Calculated properties

HSE06 predicts that Rb34Sr7S24 [P1] has a calculated least direct gap of 3.03 eV.
r2SCAN+U gives MnV(BO₃)₂ [R3̄] a calculated least direct gap of 0.92 eV.
HSE06 gives BiBO3 [P21/c] a calculated least direct gap of 4.48 eV.
HSE06 gives Cs3Au3Sb2 [Cccm] a calculated least direct gap of 1.70 eV.
HSE06 predicts that Sr₃Lu₂O₅Br₂ [I4/mmm] has a calculated least direct gap of 4.83 eV, a density of 6.10 g/cm³ and an energy above competing phases of 63 meV/atom.
HSE06+D3 predicts that AgAu₄I₅ [I4̄2m] has a calculated least direct gap of 1.82 eV, a density of 8.31 g/cm³ and an energy above competing phases of 66 meV/atom.
r2SCAN+U predicts that MnSiO3 [R-3] has a calculated least direct gap of 4.37 eV.
HSE06 predicts that copper difluoride [Pbca] has a calculated least direct gap of 5.02 eV.
r2SCAN+D4 predicts that (C3H6O)(Br2) [C2/c] has a calculated least direct gap of 2.64 eV.
HSE06 predicts that LiMnFeF₆ [R3] has a calculated least direct gap of 3.36 eV and a density of 3.47 g/cm³.
HSE06 predicts that Rb₅NaSe₃ [Amm2] has a calculated least direct gap of 2.63 eV.
HSEsol gives NaAgTe [P4/nmm] a calculated least direct gap of 1.18 eV, a density of 5.73 g/cm³ and an energy above competing phases of -46 meV/atom.
HSE06 predicts that Mg2MnO3 [P2/c] has a calculated least direct gap of 3.97 eV and a density of 4.27 g/cm³.
r2SCAN+rVV10 gives BaCu₂O₃ [Cmmm] a calculated least direct gap of 1.22 eV.
HSE06 predicts that LaP5 [P21/m] has a calculated least direct gap of 1.34 eV.
HSE06 predicts that Ba₃Dy₄O₉ [P6̄2c] (remark: 4f levels left out) has a calculated least direct gap of 4.49 eV.
HSE06 predicts that Ba₂ThS₆ [P4₂/nmc] has a calculated least direct gap of 2.33 eV. When Ba2ThS6 (P42/nmc) is measured, the band gap is 2.46 eV (optical measurement).
r²SCAN gives BeCN₂ [Pbcm] a calculated least direct gap of 1.95 eV.
r²SCAN gives FeSnF₅ [I4] a calculated least direct gap of 1.35 eV.
HSE06 gives Na₃AuF₄ [P3̄m1] a calculated least direct gap of 4.33 eV, a density of 5.05 g/cm³ and an energy above competing phases of 25 meV/atom.
r2SCAN+U gives Li₃NiF₅ [R3m] a calculated least direct gap of 4.26 eV.
r²SCAN predicts that Na₃Bi₃O₈ [C2/m] has a calculated least direct gap of 1.48 eV.
r²SCAN gives SrNb2O6 [P-31m] a calculated least direct gap of 4.22 eV. Measurements on SrNb2O6 (P21/c) find a band gap of 4.18 eV (powder, UV-vis diffuse reflectance absorption edge).
r2SCAN+rVV10 gives PdICl [Pc] a calculated least direct gap of 0.90 eV.